Simulation summary

When tetragonal Ga2O3 in P-4m2, #115 is calculated with DFT-PBEsol, the volume is 11.3 Å³ per atom. When Ga2O3 (C2/m) is measured, the volume is 10.44 Å³/atom (273 K, diffraction). When BaHF in F-43m is calculated with PET-OMat-S (machine-learned potential), the volume is 20.9 Å³ per atom. When tetragonal BiVO4 in P4/nbm, #125 is calculated with DFT-r2SCAN, the volume is 12.6 Å³ per atom. In the lab, BiVO4 (Pbcn) shows a volume of 13.51 Å³/atom (diffraction). We ran WC on cubic Cs2YAgF6 in Fm-3m, #225 and found that its volume is 19.3 Å³ per atom. When PtCdAl2 in P-3m1 is calculated with PET-OMAD-S (machine-learned potential), the volume is 20.5 Å³ per atom. We ran DFT (LDA) on NbWAl6 in P4/mmm and found that its volume is 15.0 Å³ per atom. When orthorhombic SnGeSi in Pmm2, #25 (+1.5% uniaxial strain along [001]) is calculated with SCAN, the volume is 25.7 Å³ per atom. When orthorhombic CdHgTe2 in Pmn2_1, #31 is calculated with DFT-PBEsol, the volume is 34.5 Å³ per atom. When orthorhombic Ag4AuCuSn2 in Amm2, #38 is calculated with PET-OMat-S (machine-learned potential), the volume is 18.8 Å³ per atom. When hexagonal B2NP in P-6m2, #187 is calculated with DFT (LDA), the volume is 11.5 Å³ per atom. When FeGa3 in P42/mnm (+3% biaxial strain in the (001) plane) is calculated with DFT-PBE, the volume is 16.6 Å³ per atom. In the lab, unstrained FeGa3 (P42/mnm) shows a volume of 16.12 Å³/atom (diffraction). When GaAlN2 in Cm (+1% uniaxial strain along [010]) is calculated with DFT-PBEsol, the volume is 11.0 Å³ per atom. We ran DFT-PBEsol on tetragonal Fe2PtNi in I4/mmm, #139 and found that its volume is 12.1 Å³ per atom. We ran SevenNet-l3i5+D3(BJ) (machine-learned potential) on wurtzite ZnO in P63mc (-0.8% biaxial strain in the (0001) plane) and found that its volume is 12.1 Å³ per atom. As measured, unstrained ZnO (P63mc) has a volume of 11.90 Å³/atom (293 K, diffraction). When PbZrO3 in Amm2 (at 1.5 GPa) is calculated with DFT-PBEsol, the volume is 14.2 Å³ per atom. As measured, PbZrO3 (Amm2) at ambient pressure has a volume of 14.36 Å³/atom (diffraction). We ran DFT-r2SCAN on face-centered cubic Co and found that its volume is 10.9 Å³ per atom. When it is measured, the volume is 11.13 Å³/atom (diffraction). When CuPdNiGa in F-43m (at 2.5 GPa) is calculated with DFT (LDA), the volume is 12.0 Å³ per atom. When cubic TiAg in Pm-3m, #221 is calculated with MACE-MPA-0 (machine-learned potential), the volume is 17.8 Å³ per atom. Measurements on TiAg (P4/mmm) find a volume of 17.17 Å³/atom (diffraction). When trigonal Zn8S7Te in P3m1, #156 is calculated with Stillinger-Weber (force field), the volume is 21.1 Å³ per atom. We ran PET-OMAD-S+D3(BJ) (machine-learned potential) on orthorhombic Sr3CaSe4 in Cmmm, #65 (-0.8% biaxial strain in the (001) plane) and found that its volume is 27.2 Å³ per atom. We ran DFT-PBE on ZrSnSi2O8 in Pm and found that its volume is 10.5 Å³ per atom. We ran GFN1-xTB (tight binding) on tetragonal Cu4OCl2 in I4/mmm, #139 and found that its volume is 15.5 Å³ per atom. When Cu2HgSiSe4 in I-4 is calculated with MACE-MPA-0+D3(BJ) (machine-learned potential), the volume is 22.5 Å³ per atom. We ran DFT-PBEsol on monoclinic ZnCdIn4Se8 in C2, #5 (+1% uniaxial strain along [001]) and found that its volume is 27.5 Å³ per atom.